Calculated properties

GGA-PBE predicts that Cr2MnO6 (P4_2/mnm) has a volume of 10 Å³ per atom. r2SCAN+rVV10 gives M-TaEuO4 a volume of 13 Å³ per atom. r2SCAN meta-GGA predicts that β1-UK2F6 has a volume of 15 Å³ per atom. When it is measured, the volume is 15.49 Å³/atom (diffraction). r2SCAN meta-GGA gives GaWFe2 (Fm-3m) a volume of 13 Å³ per atom. HSE06 hybrid DFT predicts that Tc2MnCaO6 (R3) has a volume of 11 Å³ per atom. r2SCAN meta-GGA gives Hf2CaSrO6 (I-42m) a volume of 13 Å³ per atom. r2SCAN+rVV10 predicts that MnRb2Cl4 (I4/mmm) has a volume of 28 Å³ per atom. Experimentally, it has a volume of 29.40 Å³/atom (diffraction). r2SCAN meta-GGA gives Li2GdGaS4 (I-42m) a volume of 19 Å³ per atom.